Simulation summary

Within DFT (r2SCAN), ScZn5 (F-43m) is found to have a volume of 15.6 Å³ per atom.

Within DFT (LDA), InAl2P2Sb (Cm) is found to have a volume of 24.0 Å³ per atom.

CaPdRhGe2 (I-4m2) was studied in DFT (LDA), where its volume equals 17.3 Å³ per atom.

Within hybrid DFT (HSE06), monoclinic Hg5S2SeTe2 (C2/m) is found to have a volume of 24.8 Å³ per atom.

Within DFT-PBEsol, monoclinic Ge2Ru (C2/m) is found to have a volume of 15.3 Å³ per atom.

Within TM, A15 Mo3Sn (Pm-3n) is found to have a volume of 16.4 Å³ per atom.

Within DFT (r2SCAN), SnSi3Ge6 (Cm) is found to have a volume of 23.0 Å³ per atom.

trigonal As2S6Sn3 (P-3) was studied in TM, where its volume equals 24.6 Å³ per atom.

Within rev-vdW-DF2, 3R-S2Ta (R3m) ((0001) plane strained biaxially by -1%) is found to have a volume of 18.8 Å³ per atom. When unstrained S2Ta (Fmm2) is measured, the volume is 35.06 Å³/atom (diffraction).

Within DFT (r2SCAN), orthorhombic CaSe2 (Cmcm) is found to have a volume of 26.7 Å³ per atom.

Within DFT-PBEsol, rhombohedral AlB2Ga2Sb5 (R3m) is found to have a volume of 24.2 Å³ per atom.

hexagonal AlCuS2 (P63/mmc) was studied in DFT-PBEsol, where its volume equals 18.2 Å³ per atom. As measured, AlCuS2 (I-42d) has a volume of 18.38 Å³/atom (diffraction).

Within DFT-PBEsol, Cs3RbAg2P2 (Pm) is found to have a volume of 32.5 Å³ per atom.

Within DFT (r2SCAN), orthorhombic Ni2Pt3RuW2 (Fmmm) is found to have a volume of 14.0 Å³ per atom.

orthorhombic NbPt (Pmma) was studied in DFT (r2SCAN), where its volume equals 16.2 Å³ per atom.

Within PET-OMat-S (machine-learned potential), herzenbergite (SSn) (uniaxially strained by -1% along [001]) is found to have a volume of 25.6 Å³ per atom. Experiment gives unstrained SSn (Pnma) a volume of 24.19 Å³/atom (diffraction).